Experimentally, Si2N2O (Cmc21) has a volume of 11.81 Å³/atom (diffraction). At the DFT-LDA level, sinoite (disilicon dinitride oxide) shows a volume of 11.7 Å³ per atom.
Experiment gives unstrained Co9S8 (Fm-3m) a volume of 14.39 Å³/atom (diffraction). At the DFT (PBE) level, nonacobalt octasulfide (Fm-3m) (+2.25% biaxial strain parallel to (001)) shows a volume of 14.2 Å³ per atom.
According to DFT (PBEsol), NbTaO5 (Pmc2_1) ([100] axis strained uniaxially by -3%) has a calculated minimum direct energy gap of 1.848 eV.
According to rev-vdW-DF2, AlGaBN3 (Cm) has a CBM effective mass of 0.35 mₑ.
At the DFT (PBE) level, a 2D sheet of CoBrCl shows a valence band maximum below the vacuum level of 5.98 eV.
According to DFT (PBEsol), YCdInO4 (R3m) has a formation energy from the elements of -2.03 eV per atom.
According to DFT (PBEsol), CdZnSe2 (P63mc) has a frequency of the lowest Γ-point optical mode (negative values denote imaginary frequencies) of 29.75 1/cm.
According to HSE03, CuAu-ordered AlGaN2 has a calculated minimum direct energy gap of 3.940 eV.